First-principles data

According to rVV10, CuFeBi [P4/nmm] (remark: without LO-TO splitting) has a top optical phonon of 216 cm⁻¹.
According to WC, CrPt6Au [P4/mmm] (magnetic ordering: ferromagnetic) (remark: doubtful: it includes the strain energy of another functional's geometry) has an energy of formation of -0.11 eV per atom.
According to r²SCAN, Fe5PtCoNi3 [P4mm] (biaxially strained by +1.6% in the (001) plane, cell otherwise fixed) has a density of states within about 0.2 eV of the Fermi level of 0.656 states/eV per atom, a spin polarisation near the Fermi level of -62.72 % and a largest spin moment on one atom of 3.221 μB.
At the HSE level, CaCo2Pb2 [I4/mmm] shows a density of states within about 0.2 eV of the Fermi level of 0.243 states/eV per atom, a shear modulus (Hill average) of 31.27 GPa, a Young's modulus (Hill average) of 82.18 GPa, an elastic constant C11 of 120.6 GPa, an elastic constant C12 of 36.44 GPa and an elastic constant C13 of 56.68 GPa.
Experiment gives unstrained Li3VO4 (Pmn21) an optical gap of 3.87 eV (single crystal, UV-visible transmission edge). At the evGW@r2SCAN level, lithium orthovanadate (Li3VO4) [I4/mmm] (using the Li3NbO4 cell parameters) shows a calculated smallest direct gap of 2.007 eV.
At the AM05 level, TiMoCo6 [P-6m2] (at a pressure of 4 GPa) shows a density of states within about 0.2 eV of the Fermi level of 0.944 states/eV per atom.
At the rVV10 level, TaTi2Se6 [C2/m] (using the TaSn2Se6 cell parameters) shows a net moment of 0.09 μB per atom.
According to r2SCAN+rVV10, C20H14F4O4 [P-1] has a calculated smallest direct gap of 2.620 eV.
At the GW (G₀W₀@PBEsol) level, cubic perovskite LaCuO3 shows a calculated band gap of 0.00 eV.
At the HSE level, TaCo [Pm-3m] (under biaxial strain of -1% in the (001) plane) (remark: not the ground state) shows a calculated band gap of 0.00 eV.
At the HSE06+D3 level, Bi4P2Se3 [P-3m1] shows a calculated band gap of 0.72 eV.
According to BLYP, SrLaVO4 [Cmcm] (remark: doubtful: it includes the strain energy of another functional's geometry) has an energy relative to the I4mm order of 2.895 meV/atom.
According to PET-OMat-S (machine-learned potential), TiMo [Fd-3m] has a shear modulus (Hill average) of 25.24 GPa, a Young's modulus (Hill average) of 72.04 GPa, an elastic constant C11 of 215.2 GPa, an elastic constant C12 of 140.0 GPa, an elastic constant C44 of 19.22 GPa and a Poisson's ratio (Hill average) of 0.427.
At the r²SCAN level, SrNi2O3 [Cmmm] (remark: doubtful) shows a net moment of 0.13 μB per atom.
According to r2SCAN+D3(BJ), SnMo3S2Se4Te2 [P3m1] has a calculated band gap of 0.00 eV.
At the HSE level, BaPbSeTe [R3m] shows a calculated smallest direct gap of 2.251 eV.
At the PBEsol+DMFT level, Mo2WVSe5Te3 [Pm] shows a largest lasting moment of a d shell in the paramagnet of 0.413 μB, a largest instantaneous moment of a d shell of 1.887 μB and a mass enhancement of the quasiparticles of 1.242.
At the r²SCAN level, CrV2Te4 [Cm] (remark: doubtful: it includes the strain energy of another functional's geometry) shows an energy of formation of -0.40 eV per atom.
At the M06-SX level, Rh3CuAl4 [Pmmm] shows a calculated band gap of 0.00 eV.
Experimentally, unstrained ZnGeP2 (chalcopyrite, I-42d) has a band gap of 2.2 eV (298 K). At the HSE level, chalcopyrite ZGP [I-42d] (under biaxial strain of -1.5% in the (110) plane) shows a calculated band gap of 1.88 eV.
At the GGA-PBEsol level, UAu2 [Cmmm] (+3% biaxial strain in the (001) plane) shows a density of states within about 0.4 eV of the Fermi level of 1.555 states/eV per atom and a mean in-plane stress, positive in tension of 7.984 GPa.
At the HSE06+D3(BJ) level, WVS2Se2 [P-6m2] shows an energy of formation of -0.88 eV per atom.
At the LDA level, CoPd [Pmma] shows a volume of 12.3 Å³ per atom.
At the HSE06+D3(BJ) level, C3H6N8 [P-1] (at a pressure of 0.5 GPa) shows a calculated smallest direct gap of 5.329 eV.
According to r²SCAN, V2PdAuS4 [P312] ([0001] axis strained uniaxially by -0.5%) has a density of states within about 0.4 eV of the Fermi level of 0.460 states/eV per atom, an energy relative to the unstrained cell of 0.447 meV/atom and a uniaxial stress, positive in tension of -1.873 GPa.
At the PET-OMat-S (machine-learned potential) level, Ir3Pd2 [I4/mmm] shows an elastic constant C44 of 145.1 GPa, a Poisson's ratio (Hill average) of 0.292, a longitudinal speed of sound in a polycrystal of 4.870 km/s, a transverse speed of sound in a polycrystal of 2.639 km/s and an elastic Debye temperature of 357.4 K.
In experiments on MnTiO3 (R-3), the ordered moment is 4.529 μB (for Mn, 5 K, neutron powder diffraction). According to AK13, manganese(II) titanate (MnTiO3) [Pnma] (remark: not the ground state) has a largest spin moment on one atom of 4.608 μB.
According to HSE, Ca3Ag2Ga [P4/mmm] (+2% biaxial strain in the (100) plane, other dimensions held) has a density of states within about 0.2 eV of the Fermi level of 0.565 states/eV per atom, an energy relative to the unstrained cell of 5.323 meV/atom and a mean in-plane stress, positive in tension of 1.603 GPa.
According to r2SCANh+SOC, CsNbS2 [P-6m2] has a calculated band gap of 0.75 eV.
According to r2SCAN-L, CrRu2Ir6 [C2/m] (+1.6% biaxial strain in the (001) plane, other dimensions held) has a density of states within about 0.2 eV of the Fermi level of 0.994 states/eV per atom.
According to HSE, Ti8Fe3Ag [P4/mmm] has a calculated band gap of 0.00 eV.
According to r²SCAN, Sc4AlSeS2 [P2/m] has an elastic Debye temperature of 452.9 K.